Computed values

aluminum metaborate (AlB3O6) [No. 5]; hybrid DFT (HSE06); magnetic moment per atom 0.0 μB/atom
RuRh2B3 [P63/mmc]; DFT (r2SCAN); magnetic moment per atom 0.0 μB/atom
BaIn2Se4 [No. 66]; DFT (r2SCAN); magnetic moment per atom 0.0 μB/atom
europium fluorochloride (EuClF) [No. 129]; r2SCAN+rVV10 (remark: the magnetic order is undecided); magnetic moment per atom 2.3 μB/atom
YMgAl [No. 166]; DFT (r2SCAN); magnetic moment per atom 0.0 μB/atom
rhombohedral lanthanum nickel manganite [No. 148]; r2SCAN+rVV10; magnetic moment per atom 0.5 μB/atom; vs observed: La2NiMnO6 (cation-ordered double perovskite, P21/c): saturation moment per atom = 0.45 μB (powder, 5 K, magnetometry)
NaOsSiO6 [No. 149]; DFT (r2SCAN); magnetic moment per atom 0.0 μB/atom
antimony pentoxide (Sb2O5) [No. 2]; DFT (r2SCAN); magnetic moment per atom 0.0 μB/atom
Na3ZnO(PO4) [No. 33]; DFT (r2SCAN); magnetic moment per atom 0.0 μB/atom
Sr2CuTaO6 [No. 12]; DFT (r2SCAN); magnetic moment per atom 0.0 μB/atom
V6Ge2B [P-62m]; DFT (r2SCAN); magnetic moment per atom 0.0 μB/atom
CsLuS2 [No. 122]; hybrid DFT (HSE06); magnetic moment per atom 0.0 μB/atom
cubic sodium chlorate; DFT-PBE; magnetic moment per atom 0.0 μB/atom
Li3Pb [Fm-3m]; DFT (r2SCAN); magnetic moment per atom 0.0 μB/atom
cubic perovskite strontium cobaltite [No. 221]; DFT-PBE; magnetic moment per atom 0.5 μB/atom; vs observed: saturation moment per atom = 0.5 μB (cubic perovskite)
Pd2MnSn [Fm-3m]; DFT (r2SCAN); magnetic moment per atom 1.1 μB/atom; vs observed: saturation moment per atom = 1.05 μB
Cs3Ac2Cl9 [No. 160]; DFT-PBE; magnetic moment per atom 0.0 μB/atom
MgCuBe [No. 91]; DFT (r2SCAN); magnetic moment per atom 0.0 μB/atom
Cs4FeS5 [No. 65]; r2SCAN+rVV10; magnetic moment per atom 0.0 μB/atom
AgMoF8 [No. 173]; r2SCAN+U; magnetic moment per atom 0.0 μB/atom
K2BeSiO4 [No. 82]; DFT (r2SCAN); magnetic moment per atom 0.0 μB/atom
SmFeSb2 [No. 129]; DFT-PBE (remark: 4f moments left out); magnetic moment per atom 0.0 μB/atom
Cs2AgBiBr6 [Cmcm]; HSEsol; magnetic moment per atom 0.0 μB/atom
Sc(OH)F2 [No. 26]; DFT (r2SCAN); magnetic moment per atom 0.0 μB/atom